C6NH6Br3 (P21/m) / r²SCAN+D3(BJ) / volume: 14 Å³ per atom [measured: volume 14.00 Å³/atom (133 K, diffraction)]